Computed values

- layered hexagonal AlN (0001) surface, 18.8 Å thick film: HSE06@PBE computed minimum direct energy gap 4.260 eV; vs observed: AlN (F-43m): smallest direct gap 5.93 eV (film, spectroscopic ellipsometry)
- GaAl2BN4 (Aem2): PBE a 6.025 angstrom, cell parameter along the b axis 6.028 angstrom, lattice constant c 8.433 angstrom, ρ_calc 4.132 g/cm3, mean nearest-neighbour distance 1.735 angstrom, mean Al–neighbor distance (4 nearest neighbors) 1.906 angstrom
- W-Mo compound WMo₃ (Immm): r²SCAN computed Eg 0.00 eV
- NiPO₃ (C2/m), two-dimensional (2D) nanosheet, 1L nanosheet: LDA (remark: not the ground state) total magnetic moment per atom 0.40 μB per atom
- Zn2SSe (Cm), (010) surface, 7.8 Å film: LDA conduction band minimum below the vacuum level 3.45 eV
- full-Heusler VMn₂Al (110) surface, 10.1 Å thick film: MACE-MPA-0 (machine-learned potential) γ_surf 2.34 J m-2
- Ga₅P₂As₃ (100) surface (Imm2), 7.9 Å thick film: HSE06@PBE IP 5.51 eV
- W-Mo compound WMo (Imma), (001) face, 13.3 Å thick film: LDA (VWN) (remark: doubtful: it includes the strain energy of another functional's geometry) γ_surf 3.44 J m-2